Calculated properties

Cu2La2CaO6 (I4/mmm) | DFT-PBEsol | density of states within about 0.4 eV of the Fermi level: 0.150 states/eV per atom
ferberite (WFeO4), spins ferromagnetic | DFT-r2SCAN | density of states within about 0.4 eV of the Fermi level: 0.400 states/eV per atom | spin polarisation near the Fermi level: -99.21 % | largest spin moment on one atom: 3.708 μB [lab value: WFeO4 (P2/c): ordered moment = 4.75 μB (for Fe, at 30 K, by neutron diffraction, on a powder)]
WCoP (Pnma), at 12 GPa | PBE+SOC | density of states within about 0.4 eV of the Fermi level: 0.613 states/eV per atom
Bi3K4 (Cmcm) | DFT-r2SCAN | density of states within about 0.4 eV of the Fermi level: 0.360 states/eV per atom
Cu3S2Se (P-6m2), -4.5% biaxial strain in the (0001) plane | DFT-PBEsol | density of states within about 0.4 eV of the Fermi level: 0.260 states/eV per atom | energy relative to the unstrained cell: 54.89 meV/atom | mean in-plane stress, positive in tension: -11.96 GPa
Ti3WSe2Te6 (P3m1) | DFT-PBE | density of states within about 0.4 eV of the Fermi level: 0.561 states/eV per atom
CoFe5B6 (Amm2), +3.6% biaxial strain in the (100) plane, other dimensions held | WC | density of states within about 0.4 eV of the Fermi level: 0.718 states/eV per atom | spin polarisation near the Fermi level: -42.31 % | largest spin moment on one atom: 1.786 μB
BaPbNb2O6 (I4/mmm) | DFT-PBE | density of states within about 0.4 eV of the Fermi level: 0.308 states/eV per atom
Ti6CN5 (C2/m), -1% biaxial strain in the (100) plane | DFT-PBEsol | density of states within about 0.4 eV of the Fermi level: 0.354 states/eV per atom | energy relative to the unstrained cell: 3.639 meV/atom | mean in-plane stress, positive in tension: -6.178 GPa
Ga4Ta2ScYAs4 (C222), +2% uniaxial strain along [100] | DFT-r2SCAN | density of states within about 0.4 eV of the Fermi level: 0.402 states/eV per atom
MoTaHfC3 (C2/c) | DFT-PBE | density of states within about 0.4 eV of the Fermi level: 0.397 states/eV per atom
Nb4S3Se5 (P3m1) | DFT-PBE (remark: doubtful: the average over energy may be far from the value at the Fermi level itself, and can even change the other way) | density of states within about 0.4 eV of the Fermi level: 0.703 states/eV per atom
Ge3Si8C (Cm), -4.5% uniaxial strain along [100] | DFT-PBEsol | density of states within about 0.4 eV of the Fermi level: 0.101 states/eV per atom | energy relative to the unstrained cell: 8.513 meV/atom | uniaxial stress, positive in tension: -2.996 GPa
PdPt2Ni9 (P4/mmm) | revTPSS | density of states within about 0.4 eV of the Fermi level: 1.400 states/eV per atom | spin polarisation near the Fermi level: -63.10 % | largest spin moment on one atom: 0.753 μB
one-dimensional long-period superstructure Cu3Pd (P4/mmm), at 1.5 GPa | DFT-PBEsol | density of states within about 0.4 eV of the Fermi level: 0.298 states/eV per atom
HfTa5C6 (P-3m1), +1.2% uniaxial strain along [0001] | DFT-PBEsol | density of states within about 0.4 eV of the Fermi level: 0.294 states/eV per atom | energy relative to the unstrained cell: 2.411 meV/atom | uniaxial stress, positive in tension: 5.755 GPa